r2SCAN, corrected for spin-orbit coupling predicts that empressite (AgTe) has a formation energy of -0.06 eV/atom.
MS2 predicts that hexagonal AlCe3 has a formation energy of -0.18 eV/atom. As measured, it has a formation enthalpy of -110 kJ/mol, or -0.28 eV per atom (give or take 0.02, at 300 K, by direct isoperibol calorimetry).